Simulation summary

ScCuAl4 (I4/mmm) by DFT-r2SCAN -> bulk resistivity at room temperature 8.4 micro-ohm cm
AuPt2CaB (P4/nmm, no. 129) by DFT-r2SCAN -> bulk resistivity at room temperature 24.3 micro-ohm cm
ZnW2V2Ti2 (I4/mmm, no. 139) by DFT-r2SCAN -> bulk resistivity at room temperature 43.0 micro-ohm cm
LiC6 (P63/mmc) by DFT-r2SCAN -> bulk resistivity at room temperature 3.9 micro-ohm cm [measured: LiC6 (P6/mmm): resistivity 3.97 μΩ cm (in the basal plane, 300 K, stage 1)]
Au2Ag8CaK (Pmmm, no. 47) by DFT-r2SCAN -> bulk resistivity at room temperature 9.3 micro-ohm cm
ReZr8 (R-3, no. 148) by DFT-r2SCAN -> bulk resistivity at room temperature 140.1 micro-ohm cm
ScTi2B4C (R-3m) by DFT-r2SCAN -> bulk resistivity at room temperature 9.7 micro-ohm cm
Zn6Cu5Pd (P-3m1, no. 164) by DFT-r2SCAN -> bulk resistivity at room temperature 6.0 micro-ohm cm
HfGe (Cmcm) by DFT-r2SCAN -> bulk resistivity at room temperature 26.6 micro-ohm cm [measured: HfGe (Pnma): resistivity 160 μΩ cm (polycrystal, 293 K, four-probe)]
ScZrN2 (I41/amd) by DFT-PBEsol -> bulk resistivity at room temperature 11.6 micro-ohm cm
ScHoB4 (P6/mmm, no. 191) by DFT-r2SCAN -> bulk resistivity at room temperature 11.9 micro-ohm cm
Au2MgSc (Fm-3m, no. 225) by DFT-r2SCAN -> bulk resistivity at room temperature 12.7 micro-ohm cm
Dy2CuAg (Fm-3m) by DFT-PBEsol -> bulk resistivity at room temperature 18.7 micro-ohm cm
Sc2YO4 (Cmcm, no. 63) by DFT-r2SCAN -> bulk resistivity at room temperature 55.0 micro-ohm cm
Y2BC2 (I4/mmm, no. 139) by DFT-r2SCAN -> bulk resistivity at room temperature 29.4 micro-ohm cm
Mo3C2 (C2/m, no. 12) by DFT-r2SCAN -> bulk resistivity at room temperature 97.2 micro-ohm cm [measured: Mo3C2 (phase not stated): resistivity 49 μΩ cm (298 K)]